Computed values

| Compound | Symmetry | System | Functional | Remark | Result | experiment |
|---|---|---|---|---|---|---|
| wurtzite ZnO | - | - | DFT (r2SCAN) | - | E_f -1.6 eV per atom | formation enthalpy -351 kJ/mol (hexagonal, 298 K) |
| defect chalcopyrite ZnGa2S4 | - | on the r2SCAN structure | r2SCAN0 | - | calculated Eg 4.5 eV | - |
| C15b ZrNi5 | - | - | optB86b-vdW | - | net spin moment 0.0 μ_B/atom | - |
| Tl3PS4 | Pnma | - | HSE06+D3 | - | volume per atom 26 Å³ per atom | volume 26.53 Å³/atom (diffraction) |
| wolframite-type ZnWO4 | - | - | RPBE | it relaxed far from the starting structure; the highest of several in any direction | wavenumber of the LO mode at the zone centre 878 cm⁻¹ | - |
| SrGe2 | P-3m1 | - | DFT-PBEsol | - | volume per atom 25 Å³ per atom | volume 25.11 Å³/atom (diffraction) |
| Na2MnGe2Se6 | I4/mcm | - | r2SCAN+D4 | - | cell parameter a 7.778 Å; lattice constant c 19.003 Å | a = 7.772, c = 19.077 Å (153 K, diffraction) |
| RbY(TeO3)2 | Pnma | - | DFT (r2SCAN) | - | calculated smallest direct gap 3.49 eV | - |